When T2-MgAl2C2 is calculated with DFT-PBE, the calculated band gap is 1.70 eV.

We ran DFT-PBEsol on WHfN2 (space group No. 187) (remark: doubtful) and found that its unscreened plasma energy averaged over polarisation directions is 1.878 eV, its unscreened plasma energy in the basal plane is 2.214 eV and its ρλ perpendicular to the c-axis is 32.07 10⁻¹⁶ Ω m².

We ran DFT (LDA) on Nb2MoN3 (space group No. 187) and found that its V/N is 10.1 Å^3/atom.

We ran DFT (r2SCAN) on B2 TiAl (space group Pm-3m) and found that its electronic DOS in a window of about ±0.2 eV centered on the Fermi energy is 0.935 states/eV per atom, its average Fermi velocity is 3.192 10⁵ m/s, its unscreened plasma energy averaged over polarisation directions is 4.473 eV and its direction-averaged ρλ is 8.993 10⁻¹⁶ Ω m².

When Co2HfSi2 (space group No. 139) is calculated with rev-vdW-DF2, the electronic DOS in a window of about ±0.2 eV centered on the Fermi energy is 0.512 states/eV per atom.

When wurtzite AlN (space group P63mc) (+1.5% biaxial strain in the (0001) plane) is calculated with LDA (VWN), the harmonic mean of the directional hole effective masses is 0.656 m₀.

We ran DFT-PBEsol on CaF2-type PtAl2 ((110) biaxial strain, ε = +2.4%) and found that its room-temperature resistivity is 7.4 μΩ-cm.

When zinc-blende ZnS (space group No. 216) (uniaxially strained by +1.5% along [001]) is calculated with DFT (LDA), the V/N is 18.5 Å^3/atom. Experiment gives unstrained ZnS (F-43m) a volume of 19.84 Å³/atom (diffraction).